Calculated properties

With TPSS, we obtain for Cd2Mn2SSe3 in P1 (-1.2% uniaxial strain along [001]) a net magnetization of 0.00 μ_B/atom.

Calculations on TiIrCoCu in F-43m (on the lattice of TiIrCoAl) with PBEsol+SOC yield a net magnetization of 0.15 μ_B/atom.

With hybrid DFT (HSE06), we obtain for MoMn2Al5 in #139 (uniaxially strained by -3% along [100]) a net magnetization of 0.85 μ_B/atom.

Calculations on Cr3Te2Se2 in #12 (ferromagnetically ordered) with DFT (PBEsol) yield a net magnetization of 1.38 μ_B/atom.

With PBEsol+SOC, we obtain for FeWS2Se2 in #12 a net magnetization of 0.40 μ_B/atom.

Calculations on Pu2SOF2 in #115 (P-4m2 configuration, 67% heteroatomic pairs) with HSE12 yield a net magnetization of 1.67 μ_B/atom.

With DFT (r2SCAN), we obtain for Mn3Fe3PtCo in #99 (ε_biax = +0.75% in the (001) plane) a net magnetization of 2.45 μ_B/atom.

With WC, we obtain for IrMn2Al3 in P4/mmm a net magnetization of 0.58 μ_B/atom.

Calculations on FePd7 in #225 (ε_biax = +2.25% in the (110) plane) with TM yield a net magnetization of 0.69 μ_B/atom.

Calculations on GdY2Ag3In3 in #38 (ε_biax = +0.5% in the (001) plane) with DFT (PBEsol) yield a net magnetization of 0.79 μ_B/atom.

Calculations on CrO in #131 with PBEsol+SOC (remark: not the ground state) yield a net magnetization of 1.62 μ_B/atom.

With HSE12s, we obtain for Sr2FeWO6 in #225 (AFM stacking of FM (111) layers) (remark: doubtful: the run may have ended in a false, metastable or unconverged electronic or spin state) a net magnetization of 0.00 μ_B/atom.

With DFT (PBEsol), we obtain for Cr4GeC2As in #187 (remark: doubtful: the cells may be in different spin or electronic states, so their differences needn't come from the stated change) a net magnetization of 0.01 μ_B/atom.

Calculations on Sc2TiBiO6 in #146 with r2SCAN+rVV10 yield a net magnetization of 0.10 μ_B/atom.

Measurements on unstrained Fe0.5Ni0.5 (alloy, Fm-3m) find a saturation moment per atom of 1.56 μB (single crystal, 300 K, disordered, volume magnetization). Calculations on L10 FeNi in #123 (uniaxially strained by +2.4% along [001]) with PBEsol+SOC yield a net magnetization of 1.57 μ_B/atom.

Calculations on CrPt2 in #71 (cell parameters taken from NbPt2) with hybrid DFT (HSE06) yield a net magnetization of 1.14 μ_B/atom.

With DFT (r2SCAN), we obtain for MnHgI2 in #12 a net magnetization of 0.00 μ_B/atom.

Calculations on VCrIr6 in #123 with DFT (PBEsol) yield a net magnetization of 0.17 μ_B/atom.

Calculations on Mg4CoCu3 in #123 with LAK yield a net magnetization of 0.17 μ_B/atom.

Calculations on Ba2FeTaO6 in #225 (P4/mmm configuration, 100% heteroatomic pairs) with mBEEF (remark: not the ground state) yield a net magnetization of 0.50 μ_B/atom.

With SCAN+rVV10, we obtain for Co3NiCu2 in #99 (ε_biax = +1% in the (001) plane) a net magnetization of 1.02 μ_B/atom.

With DFT (PBEsol), we obtain for Ti2Ag in Cmcm a net magnetization of 0.09 μ_B/atom.

Calculations on Pt2Pd3Ni3 in #47 with DFT (PBEsol) yield a net magnetization of 0.44 μ_B/atom.

Calculations on Mn3Pt in #115 (uniaxially strained by -1.6% along [100]) with DFT (PBEsol) yield a net magnetization of 0.00 μ_B/atom.

Calculations on Fe2CoSn in #216 with DFT (r2SCAN) yield a net magnetization of 1.60 μ_B/atom.

Calculations on RbAmO2F2 in #166 (under biaxial strain of +2.25% in the (11-20) plane, other dimensions fixed) with hybrid DFT (HSE06) yield a net magnetization of 0.67 μ_B/atom.

Experiment gives unstrained MnCo2Si (Fm-3m) a saturation moment per atom of 1.225 μB. Calculations on Heusler MnCo2Si (ε_biax = +1.2% in the (001) plane) with DFT (LDA) yield a net magnetization of 1.25 μ_B/atom.

With DFT (r2SCAN), we obtain for TiFe3Ga2 in #123 (remark: doubtful: it relaxed to a cell whose proportions differ from the given one's by over 8%) a net magnetization of 0.95 μ_B/atom.

With rMS-RPBEl, we obtain for Fe3AlGe2 in #191 a net magnetization of 0.77 μ_B/atom.

With v2-sregTM, we obtain for Ba2CoZnO2S2 in #156 a net magnetization of 0.37 μ_B/atom.

Calculations on FeRu3 in #139 with DFT (PBEsol) (remark: not the ground state) yield a net magnetization of 0.24 μ_B/atom.

With HISS, we obtain for FeCo3 in #123 (remark: not the ground state) a net magnetization of 1.23 μ_B/atom.